How well do first-principles methods describe Sr2CrNbO6 (Fm-3m)?

Band gap: calculated: r²SCAN+U 2.11 eV; HSE06 3.27 eV; PBE 0.69 eV | expt.: 2.36 eV (diffuse reflectance)